{"compound": "tetragonal Cs3O4F", "space_group": "I4/mmm", "method": "HSEsol", "remark": "without LO-TO splitting", "highest optical phonon frequency at Γ [1/cm]": 1293}
{"compound": "trigonal Ba3SrTa2O9", "space_group": "P-3m1", "system": "+2% biaxial strain in the (0001) plane", "method": "DFT-PBEsol", "remark": "without LO-TO splitting", "highest optical phonon frequency at Γ [1/cm]": 819}
{"compound": "orthorhombic zinc germanate", "space_group": "Imma", "system": "on the lattice of Zn2SiO4", "method": "DFT-PBEsol", "remark": "without LO-TO splitting", "highest optical phonon frequency at Γ [1/cm]": 803, "experimental value": "unstrained Zn2GeO4 (R-3): highest zone-centre phonon = 802 cm⁻¹ (micro-Raman)"}
{"compound": "orthorhombic V5Ag", "space_group": "Cmmm", "method": "PET-OMAD-S (machine-learned potential)", "remark": "without LO-TO splitting", "highest optical phonon frequency at Γ [1/cm]": 291}
{"compound": "tetragonal Nb3Al2", "space_group": "P4/mbm", "method": "HISS", "remark": "without LO-TO splitting", "highest optical phonon frequency at Γ [1/cm]": 492}
{"compound": "trigonal Hg2Mg4SeTe5", "space_group": "P3m1", "system": "-1.6% uniaxial strain along [11-20]", "method": "DFT-r2SCAN", "remark": "without LO-TO splitting", "highest optical phonon frequency at Γ [1/cm]": 301}
{"compound": "trigonal Hf2ZrSeTe5", "space_group": "P3m1", "method": "r2SCAN+D3(BJ)", "remark": "without LO-TO splitting", "highest optical phonon frequency at Γ [1/cm]": 227}
{"compound": "tetragonal HfTi2Mg", "space_group": "P4/mmm", "method": "DFT-PBEsol", "remark": "without LO-TO splitting", "highest optical phonon frequency at Γ [1/cm]": 300}